{"compound": "rhombohedral IrYF6", "space_group": "No. 148", "method": "DFT (r2SCAN)", "remark": "doubtful: it relaxed to a cell whose proportions differ from the given one's by over 8%", "C13 [GPa]": 23.05, "C33 [GPa]": 59.39, "C44 [GPa]": 31.96, "Poisson's ratio (Voigt–Reuss–Hill average)": 0.199, "polycrystalline longitudinal sound velocity [km s⁻¹]": 2.752, "transverse sound velocity v_t of the polycrystalline aggregate [km s⁻¹]": 1.688}
{"compound": "cubic barium titanate", "method": "HISS", "cell volume per atom [Å³ per atom]": 12.4, "observed": "volume 12.87 Å³/atom (diffraction)"}
{"compound": "Lu2SeO5", "space_group": "Aem2", "system": "on the lattice of Bi2SeO5", "method": "DD-RSH-CAM", "calculated minimum direct band gap [eV]": 7.226}
{"compound": "monoclinic Co2Pt", "space_group": "No. 8", "method": "BEEF-vdW", "cell volume per atom [Å³ per atom]": 12.9}
{"compound": "orthorhombic C2H2N2S", "space_group": "No. 62", "method": "r²SCAN+D3(BJ)", "calculated minimum direct band gap [eV]": 2.421}
{"compound": "monoclinic C6H5AsO3", "space_group": "No. 11", "system": "external pressure of 1 GPa", "method": "DFT (LDA)", "calculated VBM–CBM gap [eV]": 2.15}
{"compound": "Hg2Zn3S2Te3", "space_group": "R3m", "system": "-3% uniaxial strain along [1-100]", "method": "DFT (r2SCAN)", "c lattice constant [Å]": 52.77, "density [g/cc]": 6.373, "mean NN distance [Å]": 2.511, "shortest Zn–X distance (X in the first shell) [Å]": 2.309, "longest Zn–neighbour distance in the first coordination sphere [Å]": 2.634, "avg. transverse strain ε_T [%]": 0.995}
{"compound": "Bi4Sb2Se9", "space_group": "Cm", "method": "DFT (LDA)", "cell volume per atom [Å³ per atom]": 27.4}
{"compound": "tetragonal Gd2NBi", "space_group": "No. 129", "method": "hybrid DFT (HSE06)", "electronic density of states near the Fermi level (within about 0.2 eV) [states/eV per atom]": 0.054, "spin polarization near the Fermi level [%]": 83.11, "largest local spin magnetic moment μ_spin [Bohr magnetons]": 6.990}
{"compound": "beta-silicon nitride", "system": "under uniaxial strain of -0.8% in the [0001] direction", "method": "GFN1-xTB (tight binding)", "cell volume per atom [Å³ per atom]": 11.3, "observed": "unstrained Si3N4 (P63/m): volume 10.42 Å³/atom (diffraction)"}
{"compound": "anti-CdI2-type CTa2", "system": "external pressure of 7.5 GPa", "method": "rev-vdW-DF2", "electronic density of states near the Fermi level (within about 0.2 eV) [states/eV per atom]": 0.232, "average Fermi velocity [10⁵ m/s]": 4.649}
{"compound": "monoclinic Sr2RuFeO6", "space_group": "No. 12", "system": "under uniaxial strain of -0.5% in the [100] direction", "method": "DFT (r2SCAN)", "cell volume per atom [Å³ per atom]": 12.1}
{"compound": "VCoSi", "space_group": "Pnma", "system": "+3.6% shear strain between [100] and [010]", "method": "EV93", "electronic density of states near the Fermi level (within about 0.4 eV) [states/eV per atom]": 0.717}
{"compound": "monoclinic Pb6STe5", "space_group": "No. 12", "system": "(010)-plane biaxial strain: +2%", "method": "GLLB-SC", "hole effective mass (harmonic mean over directions) [m_0]": 0.182}
{"compound": "monoclinic BaAgF6", "space_group": "No. 12", "method": "DFT (PBEsol)", "remark": "doubtful", "a [Å]": 6.580}
{"compound": "monoclinic Pd4In3Sn2", "space_group": "No. 12", "method": "HISS", "electronic density of states near the Fermi level (within about 0.2 eV) [states/eV per atom]": 0.268}